Computed values

- Ta2O5 [I4/mmm]: GGA-PBE energy relative to the Cmmm phase 113.3 meV per atom
- Ta2W2Se5Te3 [P3m1], -2.25% biaxial strain in the (0001) plane, other dimensions held: r²SCAN (remark: doubtful: the average over energy may be far from the value at the Fermi level itself, and can even change the other way) density of states within about 0.4 eV of the Fermi energy 0.430 states/eV per atom
- BaGa2As2 [P21/c], at 4.5 GPa: PET-OMAD-S (machine-learned potential) atomic volume 22.9 Å^3/atom [observed: BaGa2As2 (P21/c) at ambient pressure: volume = 25.62 Å³/atom (200 K, diffraction)]
- Pb6S5Se [C2/m]: GGA-PBEsol a 13.28 angstrom, b 5.936 angstrom, lattice constant c 8.399 angstrom, ρ 7.842 g/cc, average nearest-neighbor distance ⟨dNN⟩ 2.947 angstrom, β (conventional cell) 108.4 °
- LiF: DFT-LDA ρ 2.878 g/cc, average nearest-neighbor distance ⟨dNN⟩ 1.956 angstrom, a 3.912 angstrom, mean distance between the lithium site and the 6 closest atoms 1.956 angstrom [observed: density = 2.635 g/cm³ (298 K), a = 4.02 Å (sodium chloride structure, 298 K)]
- TiSiC2 [P3m1]: WC (remark: doubtful) directionally averaged hole effective mass (harmonic mean) 1.831 m₀
- HfTa2Nb2N5 [I4mm], (001) biaxial strain, ε = -0.75%: GGA-PBEsol atomic volume 10.6 Å^3/atom
- AlPb2TaO6 [Amm2], using the ScPb2TaO6 cell parameters: GGA-PBE average nearest-neighbor distance ⟨dNN⟩ 2.027 angstrom, mean distance between the aluminum site and the 6 closest atoms 2.097 angstrom
- RuNiAl2 [I4/mmm]: GGA-PBEsol density of states within about 0.4 eV of the Fermi energy 0.363 states/eV per atom, energy relative to the ordered Cmmm structure 23.75 meV per atom
- MgHgZn2Te4 [P-4m2]: MACE-MPA-0 (machine-learned potential) G_Hill 15.65 GPa, modulus of elasticity (Hill average) 41.30 GPa, second-order elastic constant C11 64.57 GPa, second-order elastic constant C12 17.21 GPa, second-order elastic constant C13 31.86 GPa, second-order elastic constant C33 51.83 GPa
- GaAl3O6 [R-3], (0001) biaxial strain, ε = +1%: PBE0@PBE calculated lowest direct band-gap energy E_dir 6.780 eV [observed: GaAl3O6 (alloy, R-3c): band gap = 7.88 eV (film, XPS energy-loss onset)]
- BaSrZr2O6 [P4/mmm], (001) biaxial strain, ε = -0.75%: PBE0@PBE calculated energy gap 5.77 eV